Calculated properties

CaAl2Se4 (space group Cccm) by r2SCAN -> bulk modulus 38 GPa
Ba2CaAs2 (space group P21/c) by r2SCAN+rVV10 -> bulk modulus 33 GPa
Ti3Ga2N (space group P4132) by PBEsol -> bulk modulus 172 GPa
Bi3Nb12VO36 (space group P1) by r2SCAN -> bulk modulus 73 GPa
MoMn2B4 (space group Immm) by r2SCAN -> bulk modulus 261 GPa
Ti2GaN (space group P63/mmc) by PBEsol -> bulk modulus 172 GPa [observed: bulk modulus 189 GPa (powder, synchrotron XRD in a diamond anvil cell to 50 GPa)]
Ti3ON (space group C2/m) by r2SCAN -> bulk modulus 208 GPa
SrCoB (space group P4/nmm) by r2SCAN -> bulk modulus 57 GPa
BaGa2As2 (space group P2/m) by r2SCAN+rVV10 -> bulk modulus 55 GPa
PmAg3Te3 (space group R-3) by r2SCAN -> bulk modulus 39 GPa
CuHg2AlS4 (space group I-4) by r2SCAN -> bulk modulus 71 GPa
GdNiAl2 (space group Cmcm) by r2SCAN -> bulk modulus 92 GPa